{"compound": "MgPbSe2", "space_group": "R3m", "system": "(11-20) surface plane, film 8.0 angstroms in thickness", "method": "sX-LDA", "computed band gap Eg [eV]": 2.03}
{"compound": "SrAgCu", "system": "(11-20) film, about 11 Å thick, with Pd for the outermost Ag", "method": "HISS", "computed band gap Eg [eV]": 0.00}
{"compound": "Ba2BiNbO6", "space_group": "C2/m", "system": "(010) surface plane, film 9.0 angstroms in thickness", "method": "GGA-PBEsol", "computed band gap Eg [eV]": 0.78, "lab value": "Ba2BiNbO6 (double perovskite, R-3): band gap 2.8 eV (film, 300 K, UV-vis-NIR absorption)"}
{"compound": "YbIr", "system": "film, in (110) orientation,, film thickness ~12 Å", "method": "MS-B86bl", "remark": "4f levels left out", "computed band gap Eg [eV]": 0.00}